formula	space group	system	method	result	measured
SrNi2Ge2	I4/mmm	-	DFT (PBEsol)	lattice constant a 4.132 Å; lattice constant c 10.16 Å; density 6.705 g/cm³; mean distance to the nearest neighbour 2.530 Å	a = 4.17, c = 10.25 Å
tetragonal LaC2	-	-	DFT (PBEsol)	lattice constant a 3.890 Å; lattice constant c 6.528 Å; density 5.476 g/cm³; mean distance to the nearest neighbour 1.736 Å	a = 3.94, c = 6.572 Å (body-centred tetragonal), density = 5.319 g/cm³ (CaC2 type)
full-Heusler TiNi2Sn	-	pressure: 6 GPa	DFT (PBEsol)	lattice constant a 5.974 Å; density 8.845 g/cm³; mean distance to the nearest neighbour 2.587 Å; shortest distance from Sn to its first shell of neighbours 2.587 Å; longest distance from Sn to its first shell of neighbours 2.587 Å; change in volume -3.145 %	TiNi2Sn (AlCu2Mn type, Fm-3m) at ambient pressure: density = 8.35 g/cm³ (powder, X-ray density); TiNi2Sn (full-Heusler cubic, Fm-3m) at ambient pressure: a = 6.095 Å (powder)
GaAl2BN4	I-42m	-	DFT (PBEsol)	lattice constant a 4.243 Å; lattice constant c 8.319 Å; density 4.224 g/cm³; mean distance to the nearest neighbour 1.722 Å; shortest distance from Ga to its first shell of neighbours 1.972 Å; longest distance from Ga to its first shell of neighbours 1.972 Å	-